Calculated properties

Calculations on ZrO2 (P42/nmc) (at 3 GPa) with r2SCAN (remark: without LO-TO splitting) yield a highest Γ-point phonon frequency of 662 1/cm. When ZrO2 (tetragonal, P42/nmc) at ambient pressure is measured, the highest zone-centre phonon is 648 cm⁻¹ (powder, Raman spectroscopy).